Simulation summary

formula	space group	system	functional	remark	result	experiment
Mg2Zn3S3Se2	No. 8	-	r2SCAN	-	ω_max(Γ) of the simulation cell 362.0 1/cm; enthalpy of mixing ΔH_mix from the Cm end members Zn5S3Se2 and Mg5S3Se2 24.87 meV/atom	-
HfTiZnCu	No. 99	on the lattice of HfTiAuCu	r2SCAN	-	basal-plane ρe-ph at 300 K 16.98 μΩ·cm; phonon-limited electrical resistivity ρc at 300 K 78.57 μΩ·cm; λ 0.242; mean free path of electrons at 300 K 8.429 nm	-
wadsleyite (magnesium orthosilicate)	-	-	optB86b-vdW	-	computed energy band gap 4.88 eV	Mg2SiO4 (forsterite, Pnma): band gap = 8.4 eV (single crystal)
alpha-tin selenide	No. 62	+0.8% uniaxial strain along [100]	GW (G₀W₀@r2SCAN)	-	computed energy band gap 1.05 eV	unstrained SnSe (orthorhombic layered, Pnma): band gap = 0.98 eV (80 K, optical absorption)
L10 MnPd	No. 123	-	OFR2	not the ground state	atomic volume 14.6 A^3/atom	volume = 14.84 Å³/atom (diffraction)
AgHg2InSe2S2	No. 8	-	r2SCAN	-	atomic volume 27.0 A^3/atom	-
Zr3S2Se4	No. 164	+1% biaxial strain in the (0001) plane	HISS	-	computed smallest valence-to-conduction band gap at the same k-point 1.919 eV	-
TaVIr2O8	No. 71	-1% biaxial strain in the (001) plane	PBEsol	-	computed energy band gap 0.00 eV	-